BaPSe3 in #14, uniaxial strain ∥ [001]: -0.8% by PBE -> lattice parameter along the a axis 7.136 Å, lattice parameter b 8.174 Å, length of lattice vector c 12.38 Å, ρ 4.478 g/cm^3, average nearest-neighbor distance 2.433 Å, shortest P–X distance (X in the first shell) 2.201 Å [expt.: BaPSe3 (P21/c): a = 7.046 Å (single crystal, single-crystal X-ray diffraction, on the paper's own axes)]
CoCu intermetallic in #65, pressure: 20 GPa by MACE-MPA-0 (machine-learned potential) -> volume 11 Å³ per atom
SnGeSi2O8 in Amm2 by PBE -> formation energy per atom -2.0 eV/atom
ZnSiN2 in P3m1 by PET-OMAD-S (machine-learned potential) -> volume 10 Å³ per atom
Fe2Mo2O7 in Fdd2 by PBE+U -> volume 14 Å³ per atom
gray Se by WC (remark: doubtful: it relaxed to a cell whose proportions differ from the given one's by over 8%) -> electron effective mass m* 0.07 mₑ
Rh3Ge (rhodium germanide) in #221 by LDA -> density of states within about 0.2 eV of the Fermi energy 1.137 states/eV per atom, mean Fermi velocity ⟨vF⟩ 2.622 10⁵ m/s, Voigt–Reuss–Hill shear modulus 74.04 GPa, E_VRH 203.5 GPa, elastic constant C11 313.7 GPa, elastic constant C12 248.2 GPa
Cs2AgBiBr6 (cesium silver bismuth bromide) in #225, under uniaxial strain of -2.25% in the [111] direction, other dimensions fixed by PBEsol (remark: doubtful) -> electron effective mass m* 0.28 mₑ
monoclinic K2SnBr6, -1.5% biaxial strain in (001), no Poisson relaxation by r2SCAN -> strain energy Es 1.379 meV per atom, mean in-plane stress (negative in compression) -0.393 GPa
HgPbSe2 in P4/mmm by PBE+D3(BJ) -> density of states within about 0.2 eV of the Fermi energy 0.248 states/eV per atom, mean Fermi velocity ⟨vF⟩ 6.900 10⁵ m/s
SrLaInO4 (strontium lanthanum indium oxide) in #107 by PBEsol -> hole conductivity effective mass (directional harmonic mean) 0.744 mₑ
MgZn5O6 (magnesium zinc oxide) in #146, biaxial ε∥ = -1%, (0001) plane by PBE -> volume 12 Å³ per atom
CuPt-ordered InGaSb2 by SevenNet-l3i5 (machine-learned potential) -> formation energy per atom -0.1 eV/atom
GeSnS4, sheet, on the lattice of GeSnSe4 by PBE+D3(BJ) -> electron affinity χ 6.1 eV
Ge7Si3 in #160, +3% biaxial strain in (0001), no Poisson relaxation by PBEsol -> average nearest-neighbor distance 2.451 Å, shortest Si–X distance (X in the first shell) 2.425 Å, longest Si bond length in the first coordination shell 2.477 Å
Ti2WMoS8 (titanium tungsten molybdenum sulfide) in #156, +2.4% [1-100]/[11-20] shear strain by rev-vdW-DF2 -> theoretical band gap Eg 0.0 eV